First-principles data

ScNi2Si in P63/mmc | r2SCAN | magnetic moment per atom: 0.00 μB/atom
Lu3O4F in #12 | r2SCAN | calculated smallest direct gap: 4.62 eV
copper iron selenide in #115 | HSEsol | V/N: 20.9 Å^3/atom; vs measured: CuFeSe2 (P-42c): volume 21.12 Å³/atom (diffraction)
BiZn(OH)Te2·5H2O in #8 | HSE06 with spin-orbit coupling | proportion of conduction band edge spin polarization along one axis, HSE06 hybrid functional: 57 % | HSE06 spin-splitting energy ΔE at the CBM: 76 meV | bandgap calculated using HSE06 with SOC: 0.71 eV | valence-band-edge spin splitting calculated with HSE06: 186 meV | linear spin-splitting coefficient at the conduction band minimum (HSE06): 1.32 eV Å | overall single-axis fraction of the CBM spin texture (HSE06): 57 %
Ra2BaNiO4 in P4/nmm | r2SCAN+U | highest magnetic moment on any atom: 1.63 μB | magnetization: 0.00 T | magnetic energy difference ΔE = E_other − EFM (lowest-energy other order): -10 meV per magnetic atom
LiBe5NOF12 in Cm | HSE06+D3 | magnetic moment per atom: 0.00 μB/atom
Rb2MgGeTe4 (1 1 -2) in #15 | r2SCAN+rVV10 (remark: perhaps lowered by a distortion) | γ_surf: 0.25 J/m2
Hf3TiB2C3 (10-13) in #156 | r2SCAN | γ_surf: 2.06 J/m2
Hf2TaPt6 in #63 | r2SCAN | E_form: -1.02 eV atom⁻¹
delta-NiIn in Pm-3m, (110) surface, no spin | r2SCAN | work function Φ: 4.55 eV
TaNb5C6 in #12 | r2SCAN | hyperbolic bandwidth: 0.00 eV | CIELAB chroma: 13 | L*: 72 | a* (+ red, − green): 3 | CIELAB yellow-blue coordinate b*: 13 | minimum principal-axis plasma energy ħω_p,min: 6.76 eV
Cd2ZnO3 (1 0 0) in #44 | r2SCAN | γ_surf: 0.92 J/m2
CoPN2 in #43 | r2SCAN | density ρ: 5.17 g/cm³ | formation energy with respect to competing phases: 127 meV atom⁻¹ | cohesive energy: 4.61 eV atom⁻¹
Ga3SiTe2 in #160 | r2SCAN+D4 | calculated band gap: 0.00 eV
K3PdAu5 in P-3m1 | r2SCAN | bulk modulus B0: 67 GPa
Be3AlPSe3 in #31 | HSE06 | V/N: 18.0 Å^3/atom
AgTiS2 in #194 | PBEsol | shear elastic modulus: 28 GPa | Young modulus: 77 GPa
chalcopyrite MgSnSb2 | HSE06 | calculated smallest direct gap: 0.96 eV
PbRu2O6 in #162 | r2SCAN | E_form: -1.17 eV atom⁻¹
CuBO2 in #119 | r2SCAN+U | bulk modulus B0: 218 GPa
SrN4 in #62 | r2SCAN | E_form: -0.33 eV atom⁻¹
CsGa5Te8 in #119, temperature: 600, bands: hse06, carriers: holes, doping: 19 | r2SCAN's bands fitted to HSE06's (with spin-orbit coupling) | bandgap of the input band structure (HSE06 with SOC): 1.23 eV
Ba2MoO5 in P4mm, (101) surface | r2SCAN | γ_surf: 0.45 J/m2
AcZrNbO6 in #163, gap: HSE06, wavelength: 589, thickness: 500 | r2SCAN with independent particles and HSE06's gap, at long wavelengths | independent-particle refractive index in the long-wavelength limit: 2.01 | long-wavelength birefringence in the independent-particle approximation: 0.073